Calculated properties

1. ErSF (Pnma): DFT-PBE (remark: 4f levels left out) computed band gap 3.54 eV
2. PI4Br (R3m): r2SCAN+D4 computed band gap 1.60 eV
3. Li2SiTeO6 (R3): DFT-HSE06 computed band gap 4.42 eV
4. TlInCl2 (P21/m), start: HSE06: GW (G0W0 from HSE06) computed band gap 3.00 eV
5. FeRhF8 (C2/m): r2SCAN+U computed band gap 0.57 eV
6. Cr3Ga2O8 (C2/m, No. 12): DFT-HSE06 computed band gap 2.05 eV
7. Ag2BaS2 (I4/mmm): DFT-HSE06 computed band gap 1.96 eV
8. Si3PH6 (I213, No. 199): DD-r2SCANH computed band gap 8.18 eV
9. LaSeO4Br (Pc, No. 7): DFT-HSE06 computed band gap 4.15 eV
10. Ca2Y2BeN4 (P4/nmm), start: r²SCAN: GW (G0W0 from r2SCAN) computed band gap 1.53 eV
11. Na2PtBi (F-43m): DFT-HSE06 computed band gap 0.00 eV
12. CrOF2 (C2/c, No. 15): r2SCAN+rVV10 computed band gap 0.00 eV
13. scheelite-type lead tungsten oxide: DFT-HSE06 computed band gap 4.59 eV; vs expt.: band gap = 3.9 eV (scheelite)
14. CuBiSeCl2 (Pnma, No. 62): DFT-HSE06 computed band gap 1.80 eV; vs expt.: band gap = 1.33 eV (powder, 300 K, diffuse reflectance)
15. GaNa3P2 (I-42d, No. 122): DFT-r2SCAN computed band gap 1.38 eV
16. CoW3B (Cmcm, No. 63): DFT-r2SCAN computed band gap 0.00 eV
17. NiCeGe3 (Cmmm, No. 65): DFT-r2SCAN computed band gap 0.00 eV; vs expt.: band gap = 0 eV (a metal, no gap)
18. TcTiLi4O6 (C2, No. 5): DFT-r2SCAN computed band gap 1.80 eV
19. FeO2H2F (Cc, No. 9): DFT-r2SCAN computed band gap 1.89 eV
20. PbBi2HgTe5 (R3m): r2SCAN+rVV10 computed band gap 0.33 eV
21. BiO2 (dibismuth tetroxide) (Pna21, No. 33): DFT-r2SCAN computed band gap 1.61 eV; vs expt.: BiO2 (monoclinic, C2/c): optical gap = 2.0 eV (powder, UV-Vis diffuse reflectance)
22. LaSeS (C2/m, No. 12): DFT-HSE06 computed band gap 2.24 eV
23. Hf3Y2Ca3O12 (P1, No. 1): DFT-HSE06 computed band gap 6.08 eV
24. RbKAgAs (Ama2): r2SCAN+rVV10 computed band gap 1.50 eV